Simulation summary

MgSc₂Zr (space group P4/mmm) was studied in LDA, where its lowest optical phonon at the zone centre (negative if imaginary) equals 141.9 cm⁻¹. Sc2MgS4 (space group R3m) was studied in r²SCAN, where its volume equals 23 Å³ per atom. In the lab, Sc2MgS4 (Fd-3m) shows a volume of 21.43 Å³/atom (diffraction). Within r²SCAN, CdS₅Zn₄ (space group I-4m2) (remark: without LO-TO splitting) is found to have a highest zone-center phonon of 332 cm⁻¹. Within r²SCAN, HfW (space group P4/nmm) is found to have a density of states within about 0.2 eV of the Fermi level of 1.217 states/eV per atom, a mean Fermi velocity of 3.296 10⁵ m/s, a Drude plasma energy (mean over directions) of 5.151 eV, a Drude plasma energy (in the basal plane) of 5.705 eV, a Drude plasma energy (along c) of 3.808 eV and a resistivity times mean free path, ρλ (mean over directions) of 7.650 10⁻¹⁶ Ω m². Within MACE-MPA-0 (machine-learned potential), ZrWMo2 (space group Fm-3m) is found to have a bulk modulus of 263 GPa. Within r²SCAN, Cd₂SSe₂TeZn₂ (space group Cm) (remark: doubtful) is found to have a hole mass (harmonic mean over directions) of 0.298 m_e. Within evGW0@r²SCAN, CdCsF₆Sc (space group P312) is found to have a calculated smallest direct gap of 9.473 eV. Mg2HgZnTeS3 (space group Cm) was studied in vdW-DF2, where its volume equals 27 Å³ per atom. Ba₂FN₂ (space group C2/c) (ε_biax = +2% in the (001) plane) was studied in r²SCAN (remark: without LO-TO splitting), where its highest zone-center phonon equals 1302 cm⁻¹. MgCdGe2P3As (space group P1) was studied in SevenNet-l3i5+D3(BJ) (machine-learned potential), where its transverse speed of sound in a polycrystal equals 2.356 km/s and its elastic Debye temperature equals 278.5 K. Within HSE12s, GeS₂ (space group Fdd2) is found to have a calculated band gap of 3.7 eV. Experimentally, GeS2 (amorphous) has an optical gap of 3.15 eV. scheelite O₄SrW (space group I4₁/a) (+1.6% strain applied along the [110] axis) was studied in r²SCAN, where its lowest optical phonon at the zone centre (negative if imaginary) equals 76.51 cm⁻¹, its mean electronic relative permittivity equals 3.332 and its long-wavelength refractive index (mean over directions) equals 1.825. Experiment gives unstrained O4SrW (I41/a) a refractive index of 1.8719 (at 589 nm, along c). CsRbK2ZnAs2 (space group R3m) was studied in MACE-MPA-0 (machine-learned potential), where its formation energy equals -0.4 eV per atom. Within r²SCAN0, Al₃In₂P₅ (space group I-4m2) is found to have a calculated smallest direct gap of 3.279 eV. Within HSE06, Al₅Ta (space group Amm2) is found to have a calculated band gap of 0.0 eV. Ba₃Ca₃S₅Se (space group Cm) was studied in GGA-PBEsol, where its longitudinal speed of sound in a polycrystal equals 4.825 km/s, its transverse speed of sound in a polycrystal equals 2.770 km/s and its elastic Debye temperature equals 304.1 K.